Computed values

compound & space group & system & method & mean atomic volume [Å³ per atom] & experiment \\
\hline
Al2PbZrO6 & No. 146 & - & SevenNet-l3i5+D3(BJ) (machine-learned potential) & 10.9 & - \\
ScZr5 & No. 8 & under 1 GPa pressure & PBEsol & 22.3 & - \\
Cd4Se2STe & No. 8 & - & r2SCAN & 29.5 & - \\
B2 VRu & - & under 12 GPa pressure & PET-OMat-S (machine-learned potential) & 13.0 & VRu (Pm-3m) at ambient pressure: volume = 13.50 Å³/atom (diffraction) \\
BiS2 & No. 12 & under 1 GPa pressure & r2SCAN & 24.1 & - \\
Cu2InAlO4 & No. 10 & under biaxial strain of -0.5% in the (100) plane & SevenNet-l3i5 (machine-learned potential) & 12.1 & - \\
C5H4I2OS2 & No. 15 & - & SevenNet-0+D3(BJ) (machine-learned potential) & 15.1 & - \\
Cu2TlIn5P4S4 & I-42m & - & MACE-MPA-0 (machine-learned potential) & 24.5 & - \\